{"compound": "LaIrAs", "space_group": "I41md", "method": "r2SCAN", "ΔE_f [eV per atom]": -1.18}
{"compound": "SmMnSbO", "space_group": "P4/nmm", "system": "(102) surface", "method": "r2SCAN", "surface energy γ [J/m²]": 0.72}
{"compound": "Ga₂BaSb₂O₇", "space_group": "R32", "method": "BSE on r2SCAN", "O K-edge linear dichroism [Mb]": 2.33, "BSE depth of the lowest-energy O K-edge XAS peak below the CBM [eV]": 1.6}
{"compound": "CuY₂O₄", "space_group": "Cmce", "method": "r2SCAN+U", "maximum atomic magnetic moment μ_max [μB]": 0.57, "magnetization [T]": 0.00, "energy of the lowest non-ferromagnetic order relative to the ferromagnetic state [meV per magnetic atom]": -157}
{"compound": "α-Nb₂C", "space_group": "Pnma", "system": "(011) surface", "method": "r2SCAN", "surface energy γ [J/m²]": 2.73}
{"compound": "Pd4InGe", "space_group": "Pmc21", "system": "(011) surface", "method": "r2SCAN", "surface energy γ [J/m²]": 1.32}
{"compound": "NbCrO₄", "space_group": "C2/m", "method": "Boltzmann equation in r2SCAN", "remark": "without scattering by spins", "r2SCAN Boltzmann-transport lattice thermal conductivity anisotropy (highest/lowest direction) at 300 K": 1.61, "lowest directional κ_L at 300 K (r2SCAN) [W/m-K]": 17.2, "lattice thermal conductivity (κ_xx + κ_yy + κ_zz)/3 at 300 K (r2SCAN, BTE) [W/m-K]": 21.06}
{"compound": "SnPtS", "space_group": "Pca2₁", "system": "temperature: 300", "method": "Boltzmann equation in PET-MAD, on a structure that the potential relaxed and DFT didn't", "mean phonon thermal conductivity κ_ph at 300 K from the Peierls-Boltzmann equation with a learned interatomic potential [W/m-K]": 15.87, "lattice thermal conductivity (LTC) along the highest-LTC direction, MLFF-based BTE, 300 K [W/m-K]": 17.33, "lattice thermal conductivity along the least conductive direction at 300 K (BTE, machine-learned potential) [W/m-K]": 13.67, "lattice thermal conductivity anisotropy ratio κ_max/κ_min at 300 K (BTE, machine-learned potential)": 1.27, "direction-averaged LTC in the isotopically pure limit at 300 K (MLP-based phonon BTE) [W/m-K]": 16.53, "avg. phonon linewidth/frequency (300 K, BTE, ML potential) [%]": 0.32}
{"compound": "ZrTe₄", "space_group": "P4/mcc", "method": "r2SCAN+rVV10", "D_calc [g cm⁻³]": 6.30, "energy above the convex hull of competing phases [meV/atom]": 20, "cohesive energy per atom [eV per atom]": 3.83, "D(E_F) [per eV per atom]": 0.23}
{"compound": "MoCr₃La₂Sr₂O₁₂", "space_group": "C2/m", "system": "(113̄) surface", "method": "r2SCAN", "surface energy γ [J/m²]": 1.40}
{"compound": "L10 PdZn", "space_group": "P4/mmm", "system": "start: PBEsol", "method": "G0W0@PBEsol", "G0W0/PBEsol hot-electron lifetime at 2 eV [fs]": 11.0, "electron inelastic mean free path at 2 eV (G0W0 on top of PBEsol) [nm]": 15.1, "PBEsol+G0W0 quasiparticle lifetime of holes 2 eV below the Fermi level [fs]": 18.6, "hole IMFP at 2 eV from PBEsol-based G0W0 [nm]": 5.4, "electron inelastic mean free path at 5 eV (G0W0 on top of PBEsol) [nm]": 3.4}
{"compound": "Zn₂MgSe₃", "space_group": "Imm2", "system": "temperature: 300", "lab value": "Zn2MgSe3 (alloy, P63mc): thermal conductivity = 2.287 W/(m K) (295 K, photopyroelectric calorimetry)", "method": "Boltzmann equation in PET-MAD, on a structure that the potential relaxed and DFT didn't", "coherence (tunnelling) conductivity normalised to total κ_L at 300 K (BTE, MLIP force constants) [%]": 0.63, "MLIP-BTE ratio of four-phonon to total scattering for heat-conducting modes at T = 300 K [%]": 14.1, "phonon MFP at 50% of cumulative κ_L at 300 K from the Boltzmann transport equation with an MLIP [nm]": 157.7, "κ_ph(300 K) along a from Boltzmann transport with a machine-learned force field [W/m-K]": 14.21, "lattice contribution to the thermal conductivity along b at 300 K (Boltzmann transport, ML interatomic potential) [W/m-K]": 15.82, "lattice thermal conductivity κ_L in the c direction at 300 K from the phonon BTE with a machine learning interatomic potential [W/m-K]": 14.62}
{"compound": "Fe₂AsP", "space_group": "Pmc2₁", "method": "r2SCAN", "magnetization M [μB/atom]": 0.00}
{"compound": "HfCa₆O₈", "space_group": "Fm3̄m", "method": "r2SCAN", "max. principal κ_L (300 K, BTE, r2SCAN) [W/m-K]": 7.53, "r2SCAN isotope effect P = (κ_pure − κ_nat)/κ_nat on the lattice thermal conductivity at 300 K [%]": 0.85}
{"compound": "DyFe5B2", "space_group": "Immm", "system": "(130) surface", "method": "r2SCAN", "vacuum work function [eV]": 3.97}
{"compound": "Sn₄Sr", "space_group": "Cmcm", "method": "r2SCAN", "D_calc [g cm⁻³]": 6.44, "energy above the convex hull of competing phases [meV/atom]": 69, "cohesive energy per atom [eV per atom]": 3.26, "D(E_F) [per eV per atom]": 0.46}
{"compound": "ZnMgSi₂P₄", "space_group": "I4̄", "method": "HSEsol", "magnetization M [μB/atom]": 0.00}
{"compound": "Nb₃KO₈", "space_group": "P2₁/c", "method": "HSE06", "remark": "without LO-TO splitting", "maximum zone-center phonon frequency (no LO-TO splitting) [cm-1]": 946}
{"compound": "Ga₄Ca₃O₉", "space_group": "Cmm2", "method": "DD-RSH-CAM with spin-orbit coupling", "theoretical bandgap energy [eV]": 6.26}
{"compound": "Cd6PtO8", "space_group": "Fm-3m", "method": "r2SCAN", "magnetization M [μB/atom]": 0.00}
{"compound": "MoIn₆O₁₂", "space_group": "R3̄", "method": "DD-r2SCANH with spin-orbit coupling", "theoretical bandgap energy [eV]": 4.21}
{"compound": "SnGaInO₅", "space_group": "P2/m", "method": "derived from AMSET without the carriers' screening of phonons (r2SCAN's bands fitted to HSE06's, with spin-orbit coupling), and from the phonons' Boltzmann equation (r2SCAN)", "peak n-type ZT at 900 K with the lattice thermal conductivity scaled from 300 K": 0.0462}
{"compound": "AlCo₂Sc₂", "space_group": "Immm", "system": "(013) surface", "method": "r2SCAN", "vacuum work function [eV]": 3.60}
{"compound": "MgZn2N2", "space_group": "Ibca", "system": "(110) surface", "method": "r2SCAN", "surface energy γ [J/m²]": 1.24}